Computed values

According to OFR2, palladium has a volume per atom of 14.7 A^3/atom. When Pd (Fm-3m) is measured, the volume is 14.71 Å³/atom (diffraction). According to r2SCAN+rVV10, spinel manganese ferrite (Fd-3m) has a spin magnetic moment of Mn of 3.65 μ_B and a spin magnetic moment of Fe of 3.85 μ_B. When it is measured, the ordered moment is 4.6 μB (spinel, for Mn, 4.2 K, tetrahedral A-site average, about 81% Mn, rest Fe, neutron diffraction) and the ordered moment is 3.78 μB (spinel, for Fe, 300 K, octahedral B site, neutron diffraction). According to PBE0, perovskite KZnF3 (Pm-3m) has a high-frequency dielectric constant of 2.17. When it is measured, the electronic permittivity is 2.17 (single crystal, infrared reflectivity at room temperature). According to SCAN, GaBr3 (P21/c) has a volume per atom of 33.8 A^3/atom. Measurements on it find a volume of 32.76 Å³/atom (diffraction). At the HSE06 level, cesium silver bismuth chloride double perovskite (cell and ions relaxed in r2SCAN+rVV10) shows a calculated energy band gap of 2.76 eV. In the lab, it shows a band gap of 2.77 eV (cubic double perovskite, powder, optical absorption). According to r2SCANh, cubic lanthanum oxide (Ia-3) has a calculated smallest direct gap of 4.85 eV. Experiment gives La2O3 (C-form, Ia-3) an optical gap of 5.6 eV (film, onset of strong absorption, UV absorption edge). At the revPBE level, barium gadolinium niobate double perovskite (I4/m) shows an E$_{form}$ of -2.90 eV atom⁻¹. At the r2SCANh level, siderite (iron carbonate) shows a spin magnetic moment of Fe of 3.48 μ_B. When it is measured, the ordered moment is 5 μB (calcite type, for Fe, neutron diffraction). According to LAK, OsO4 (C2/c) has a unit-cell edge length a of 9.172 angstrom, a b of 4.371 angstrom, a c-axis lattice parameter of 8.377 angstrom and an interaxial angle β of 116.59 °. According to PBEsol, ZrPt (Cmcm) has a unit-cell edge length a of 3.396 angstrom, a b of 10.304 angstrom and a c-axis lattice parameter of 4.273 angstrom. According to r2SCAN+rVV10, rock-salt sodium bromide (Fm-3m) has a zone-center TO phonon frequency of 149 1/cm. As measured, it has a zone-centre TO phonon of 133.6 cm⁻¹ (300 K). According to HSE06, Cs2Hg3S4 (Ibam) has a unit-cell edge length a of 6.393 angstrom, a b of 11.710 angstrom and a c-axis lattice parameter of 14.592 angstrom. Measurements on it find a = 6.278, b = 11.601, c = 14.431 Å (293 K, diffraction, on the paper's own axes). According to QSGW, rhombohedral cesium germanium chloride (R3m) (cell and ions relaxed in r2SCAN+rVV10) has a calculated energy band gap of 4.04 eV. At the r2SCAN level, cubic GeTe (Fm-3m) shows a unit-cell edge length a of 5.976 angstrom. Measurements on it find a = 6.01 Å (rocksalt). According to r2SCAN+rVV10, full-Heusler Ru$_{2}$TiGe has a volume per atom of 13.7 A^3/atom. According to HSE06, disilicon dinitride oxide (Cmc2$_{1}$) has an incompressibility of 144 GPa. According to vdW-DF2, alpha-ThSi2-type LaSi2 (I41/amd) has a unit-cell edge length a of 4.531 angstrom and a c-axis lattice parameter of 13.876 angstrom. When LaSi2 (I41/amd) is measured, a = 4.318, c = 13.84 Å (Cc (ThSi2 type)). At the PBE0 level, monoclinic sodium antimony disulfide (C2/c) shows an E$_{form}$ of -0.75 eV atom⁻¹. According to G0W0@r2SCAN, plus r2SCAN's shift by spin-orbit coupling, lithium gallate (Pna2$_{1}$) (geometry: r2SCAN) has a calculated smallest direct gap of 6.20 eV. In experiments on it, the band gap is 5.6 eV (powder, optical band gap). According to HSE06, β-potassium hexafluoroaluminate has an E$_{form}$ of -3.29 eV atom⁻¹. As measured, K3AlF6 (I41/a) has a formation enthalpy of -3358.1 kJ/mol. At the vdW-DF3-opt2 level, yttrium hexaboride (Pm-3m) shows a unit-cell edge length a of 4.078 angstrom. Experimentally, YB6 (Pm-3m) has a = 4.07 Å (D2_1 (CaB6 type)). At the PBEsol level, mullite-type PbAlO(BO$_{3}$) shows an elastic stiffness coefficient c$_{33}$ of 143 GPa, an elastic stiffness coefficient c$_{44}$ of 86.0 GPa and an elastic stiffness coefficient c$_{66}$ of 56.9 GPa. According to r2SCAN+D4, beryllium aluminum silicate (P6/mcc) has an incompressibility of 184 GPa. In experiments on it, the bulk modulus is 181 GPa (beryl, 298 K, adiabatic, isotropic average). At the BEEF-vdW level, cubic strontium fluoride (Fm-3m) shows a shear modulus (isotropic average) of 29.8 GPa, a Young's modulus of a randomly oriented polycrystal of 76.2 GPa, an aggregate Poisson's ratio of 0.280, an elastic stiffness coefficient c$_{11}$ of 108 GPa, an elastic stiffness coefficient c$_{12}$ of 32.4 GPa and an elastic stiffness coefficient c$_{13}$ of 32.4 GPa. As measured, it has a shear modulus of 34.5 GPa, a Young's modulus of 90 GPa (cubic, 293 K, polycrystal average from single-crystal data), a Poisson's ratio of 0.29 (cubic, polycrystal, 293 K), a C11 of 124.6 GPa (single crystal, 300 K) and a C12 of 43 GPa (single crystal).